First-principles data

## Al3Ag (Pm-3m), on the lattice of Pt3Ag
EAM (force field) results
incompressibility: 119 GPa

## hexagonal Ir5B4 (P6_3/mmc)
PET-OMat-S (machine-learned potential) results
incompressibility: 294 GPa
expt.: Ir5B4 (I41/a): bulk modulus 310 GPa (powder, synchrotron XRD in diamond anvil cell)

## trigonal Ga4TeSeS2 (P3m1)
PET-MAD-S 1.6+D3(BJ) (machine-learned potential) results
incompressibility: 33 GPa

## hexagonal HfVN2 (P-6m2)
PET-OMAD-S (machine-learned potential) results
incompressibility: 275 GPa

## zinc blende CuBr
PBE+U results
incompressibility: 36 GPa
expt.: bulk modulus 38.7 GPa

## cubic Ni3Zn (Pm-3m), on the lattice of Ni3Si
MACE-MPA-0 (machine-learned potential) results
incompressibility: 234 GPa

## Sc2BiAlO6 (R3)
MACE-MPA-0 (machine-learned potential) results
incompressibility: 142 GPa

## GaNbCGe (P3m1)
MACE-MPA-0 (machine-learned potential) results
incompressibility: 69 GPa

## InScO3 (R3c)
MACE-MPA-0+D3(BJ) (machine-learned potential) results
incompressibility: 170 GPa

## cubic BaSe (Fm-3m), on the lattice of BaTe
DFT-LDA results
incompressibility: 21 GPa
expt.: unstrained BaSe (NaCl type, Fm-3m): bulk modulus 36 GPa (mean cation polyhedral modulus, equals crystal's by symmetry)

## monoclinic NaAg4I5 (C2/m)
PET-MAD-S 1.6 (machine-learned potential) results
incompressibility: 30 GPa

## SnSi5 (P3m1)
PET-OMat-S (machine-learned potential) results
incompressibility: 73 GPa

## Ga5P3As2 (Imm2), on the lattice of In5P3As2
GFN1-xTB (tight binding) results
incompressibility: 28 GPa

## AuNbCGe (R3m)
PET-MAD-S 1.6 (machine-learned potential) results
incompressibility: 123 GPa

## trigonal ordered GaP0.5Sb0.5 (P3m1), on the lattice of In2PSb
GGA-PBE results
incompressibility: 16 GPa

## trigonal CSi3 (P3m1)
PET-MAD-S 1.6 (machine-learned potential) results
incompressibility: 114 GPa